HSE06+D3 predicts that C3H4I2O2 [P21/c] (at 1 GPa) has a longest center-to-vertex distance in the I coordination polyhedron of 2.137 angstrom and a change in cell volume of -9.357 %. DFT-HSE06 gives Zn4O3Te [I-42m] an average volume per atom of 15 Å³/atom. DFT (LDA) predicts that tetragonal FeCo4Sn5 [P4/mmm] has a magnetic moment per atom of 0.4 μ_B/atom. DFT-HSE06 predicts that orthorhombic RhSn2 [Cmce] (+2% biaxial strain in the (010) plane) has a theoretical band-gap energy of 0.0 eV. As measured, unstrained RhSn2 (C16, I4/mcm) has a band gap of 0 eV (a metal, no gap). DFT-r2SCAN predicts that tetragonal Ti3Mo5 [P4/mmm] (+1.2% biaxial strain in the (110) plane) has an ε⊥ (normal to the (110) plane) of -1.374 %. MACE-MPA-0 (machine-learned potential) predicts that rhombohedral Ga5Al2P3Sb4 [R3m] (+2% biaxial strain in the (0001) plane) has an average volume per atom of 26 Å³/atom. DFT-HSE06 gives chalcopyrite ZnSnP2 (+1% biaxial strain in the (110) plane) a theoretical min. direct gap of 1.566 eV, an E_strain of 2.109 meV per atom and an average in-plane stress (σxx + σyy)/2 (tensile > 0) of 1.531 GPa. Experiment gives unstrained ZnSnP2 (chalcopyrite, I-42d) a band gap of 1.45 eV. PET-MAD-S 1.6 (machine-learned potential) predicts that orthorhombic CuAu3Ag2In4Sn2 [Fmm2] has an average volume per atom of 22 Å³/atom. DFT-PBEsol gives RbTiBr3 [P63/mmc] (-2.4% biaxial strain in the (11-20) plane, other dimensions held) an average nearest-neighbor distance of 2.793 angstrom, a shortest Rb–neighbor distance in the first coordination shell of 3.501 angstrom and a longest center-to-vertex distance in the Rb coordination polyhedron of 3.782 angstrom. DFT-r2SCAN gives monoclinic Sn5CdTe6 [C2/m] a shortest Te–neighbor distance in the first coordination shell of 3.094 angstrom and a longest center-to-vertex distance in the Te coordination polyhedron of 3.224 angstrom. DFT-PBEsol predicts that orthorhombic TiCrNi6 [Pmm2] has a DOS near EF (about ±0.4 eV) of 0.972 states/eV per atom and a largest atomic spin magnetic moment of 0.878 μ_B. PET-MAD-S 1.6 (machine-learned potential) gives Mo an average volume per atom of 16 Å³/atom. In experiments on it, the volume is 15.57 Å³/atom (diffraction).